Simulation summary

HgZnS2 (R3m, no. 160), at 6 GPa by Stillinger-Weber (force field) → volume 21.0 Å^3/atom
Co3O4 (Fd-3m), +4.5% biaxial strain in the (001) plane by CHGNet 0.3.0 (machine-learned potential) → volume 9.8 Å^3/atom; vs measured: unstrained Co3O4 (Fd-3m): volume 9.43 Å³/atom (296 K, diffraction)